Simulation summary

InScO2 (space group P63/mmc) by GGA-PBEsol → atomic volume 14.2 Å³/atom
indium phosphide (InP) (space group #129) by DFT-LDA → mean Fermi velocity ⟨vF⟩ 3.892 10⁵ m/s
PbAl2TiO6 (space group #123), on the lattice of PbAl2HfO6 by GGA-PBEsol (remark: doubtful) → hole eff. mass (directional harmonic avg.) 2.102 m_0
body-centered cubic zirconium, at 1 GPa by GGA-PBE → atomic volume 22.6 Å³/atom [observed: Zr (Im-3m) at ambient pressure: volume = 23.72 Å³/atom (diffraction)]